DFT results

We ran PBE+D3(BJ) on a 2D slab of InGaSSe (two layers, turned 180°, Se over a hollow) and found that its electron affinity is 4.67 eV.
When Al4SbAsBi2 (P-4m2) (1 + 1 superlattice) is calculated with r2SCAN+D3(BJ), the hole mass (harmonic mean over directions) is 0.133 m_e.
We ran DFT (PBE) on Co2Ir2NiCu3 (P1) (2 + 2 superlattice) and found that its formation energy is 0.12 eV/atom.
We ran PBE+D3 on a sheet of InTe (two layers, parallel, Te over In) and found that its electron affinity is 4.02 eV.
Experimentally, GaSb (P63mc) has a band gap of 0.84 eV (nanostructure, monochromated valence EELS onset). We ran DFT (r2SCAN) on wurtzite GaSb (P63mc) and found that its calculated band gap is 0.41 eV.
When A15 Nb3Ga (Pm-3n) is calculated with DFT-LDA, the density of states within about 0.4 eV of the Fermi level is 1.315 states/eV per atom.
We ran DFT (PBEsol) on Cd4TeSSe2 (P3m1) (1 + 1 superlattice) and found that its highest zone-centre vibration of the computed cell is 269.3 cm⁻¹.
We ran rVV10 on Nb2Ta2S3Te3Se2 (P3m1) and found that its density of states within about 0.4 eV of the Fermi level is 0.767 states/eV per atom.
When a 2D slab of PbBi2Te4 (two layers, parallel, Te over a deeper Te) is calculated with DFT-LDA, the ionization energy is 5.26 eV.
When KTlPb2I6 (C2/m) (2 + 2 superlattice) is calculated with DFT-LDA, the mean electron effective mass is 0.33 m_e.
We ran PBE+D3(BJ) on a 2D slab of Ga2SeS (two layers, turned 180°, S over a hollow) (remark: doubtful) and found that its electron affinity is 3.75 eV.
We ran RPBE on AlBN2 (P3m1) and found that its calculated band gap is 4.19 eV.